PBE0 gives KAg2SbS4 (space group I-42m) (after r2SCAN+rVV10 structural relaxation) a calculated direct gap Eg^dir of 2.78 eV.

r2SCAN, corrected for spin-orbit coupling predicts that MgTe2O5 (space group Pbcn) has a calculated direct gap Eg^dir of 2.69 eV.

r2SCAN0 predicts that SnF4 (space group I4/mmm) has a calculated direct gap Eg^dir of 7.41 eV.

vdW-DF2 predicts that alpha-SbO2 has a calculated direct gap Eg^dir of 1.72 eV. When it is measured, the band gap is 3.26 eV (powder, UV-vis absorption at room temperature).